Calculations on CoMg3O4 (Cmmm) with r²SCAN+U (remark: without LO-TO splitting) yield a highest zone-center phonon frequency of 585 cm⁻¹.
With r2SCAN meta-GGA, we obtain for La3O4Br (Cmcm) (remark: without LO-TO splitting) a highest zone-center phonon frequency of 526 cm⁻¹.
Calculations on SnCrAuSe3 (Cmcm) with r2SCAN meta-GGA (remark: without LO-TO splitting) yield a highest zone-center phonon frequency of 258 cm⁻¹.
Calculations on RhNiF6 (R-3) with r²SCAN+U (remark: without LO-TO splitting) yield a highest zone-center phonon frequency of 601 cm⁻¹.
With r²SCAN+rVV10, we obtain for Dy4Te3S4 (C2/m) (remark: without LO-TO splitting) a highest zone-center phonon frequency of 329 cm⁻¹.
With r²SCAN+rVV10, we obtain for ordered CdSe0.75S0.25 (Pmn21) (remark: without LO-TO splitting) a highest zone-center phonon frequency of 272 cm⁻¹.
With r2SCAN meta-GGA, we obtain for Sr5Cu2O8 (I4/mmm) (remark: without LO-TO splitting) a highest zone-center phonon frequency of 576 cm⁻¹.
With r2SCAN meta-GGA, we obtain for Li2Cu2O9S2 (P42) (remark: without LO-TO splitting) a highest zone-center phonon frequency of 1228 cm⁻¹.
With r2SCAN meta-GGA, we obtain for IrZrSr2O6 (I4/m) (remark: has imaginary modes; without LO-TO splitting) a highest zone-center phonon frequency of 817 cm⁻¹.
With r2SCAN meta-GGA, we obtain for MoPt2-type Pt2W (remark: without LO-TO splitting) a highest zone-center phonon frequency of 188 cm⁻¹.
Calculations on GaInZnTe4 (I-4) with r²SCAN+rVV10 (remark: without LO-TO splitting) yield a highest zone-center phonon frequency of 206 cm⁻¹.
Calculations on PdSr2O4 (Pbam) with r2SCAN meta-GGA (remark: without LO-TO splitting) yield a highest zone-center phonon frequency of 568 cm⁻¹.
With r²SCAN+rVV10, we obtain for Al4BaSe7 (Pc) (remark: without LO-TO splitting) a highest zone-center phonon frequency of 437 cm⁻¹.
Calculations on Cd4TeSe3 (P-43m) with r²SCAN+rVV10 (remark: without LO-TO splitting) yield a highest zone-center phonon frequency of 179 cm⁻¹.
With r2SCAN meta-GGA, we obtain for AlInO3 (R-3) (remark: without LO-TO splitting) a highest zone-center phonon frequency of 693 cm⁻¹.
Calculations on BaSr2Hf2O7 (I4/mmm) with r2SCAN meta-GGA (remark: without LO-TO splitting) yield a highest zone-center phonon frequency of 685 cm⁻¹.
Calculations on CdK6O4 (P63mc) with r2SCAN meta-GGA (remark: without LO-TO splitting) yield a highest zone-center phonon frequency of 446 cm⁻¹.
Calculations on copper molybdate (Cmcm) with r2SCAN meta-GGA (remark: without LO-TO splitting) yield a highest zone-center phonon frequency of 970 cm⁻¹.
With r²SCAN+rVV10, we obtain for SnGe3Se4 (Pm) (remark: without LO-TO splitting) a highest zone-center phonon frequency of 228 cm⁻¹.
Calculations on SrGeAs2O8 (C2/m) with r2SCAN meta-GGA (remark: has imaginary modes; without LO-TO splitting) yield a highest zone-center phonon frequency of 939 cm⁻¹.
Calculations on GaFeBi2O6 (Cm) with r²SCAN+U (remark: has imaginary modes; without LO-TO splitting) yield a highest zone-center phonon frequency of 674 cm⁻¹.
With r²SCAN+rVV10, we obtain for AlInZnSe4 (I-4) (remark: without LO-TO splitting) a highest zone-center phonon frequency of 386 cm⁻¹.
Calculations on VZnMg14O16 (Pmmm) with r²SCAN+U (remark: without LO-TO splitting) yield a highest zone-center phonon frequency of 635 cm⁻¹.
Calculations on BeZn2O3 (Imm2) with r2SCAN meta-GGA (remark: without LO-TO splitting) yield a highest zone-center phonon frequency of 748 cm⁻¹.
Calculations on CaLiN (Pnma) with r2SCAN meta-GGA (remark: without LO-TO splitting) yield a highest zone-center phonon frequency of 627 cm⁻¹.
Calculations on BaKAsO4 (Pnma) with r2SCAN meta-GGA (remark: has imaginary modes; without LO-TO splitting) yield a highest zone-center phonon frequency of 858 cm⁻¹.
Calculations on huntite-type cerium scandium borate with r²SCAN+U (remark: without LO-TO splitting) yield a highest zone-center phonon frequency of 1289 cm⁻¹.
Calculations on PtF4 (Fdd2) with r2SCAN meta-GGA (remark: without LO-TO splitting) yield a highest zone-center phonon frequency of 670 cm⁻¹.
With r2SCAN meta-GGA, we obtain for Zr6CoCl15 (Im-3m) (remark: without LO-TO splitting) a highest zone-center phonon frequency of 322 cm⁻¹.
Calculations on La2IrO5 (I4/m) with r2SCAN meta-GGA (remark: without LO-TO splitting) yield a highest zone-center phonon frequency of 736 cm⁻¹.
In experiments on Ca4CN4 (Pnma), the highest zone-centre phonon is 1986 cm⁻¹ (powder, IR absorption). With r2SCAN meta-GGA, we obtain for Ca4CN4 (Pnma) (remark: without LO-TO splitting) a highest zone-center phonon frequency of 2051 cm⁻¹.
With r²SCAN+U, we obtain for CoCaSi2O6 (C2/c) (remark: without LO-TO splitting) a highest zone-center phonon frequency of 1049 cm⁻¹.